How well do first-principles methods describe ScF3 (Pm-3m)?

Volume. Calculations give 16.21 Å³/atom with a learned potential, on a structure that the potential relaxed and DFT didn't, by a learned potential, on a structure that it relaxed and DFT didn't. In the lab it is 16.15 Å³/atom (300 K, diffraction).

Formation energy. Calculations give -4.272 eV/atom with a learned potential, on a structure that the potential relaxed and DFT didn't, by a learned potential, on a structure that it relaxed and DFT didn't. In the lab it is -1629.2 kJ/mol, or -4.2214 eV/atom (formation enthalpy, 298 K), -389.4 kcal/mol, or -4.222 eV/atom (formation enthalpy, 298 K), -1629 kJ/mol, or -4.221 eV/atom (formation enthalpy, 298.15 K, fluorine calorimetry) and -1611.7 kJ/mol, or -4.176 eV/atom (formation enthalpy, 298.15 K).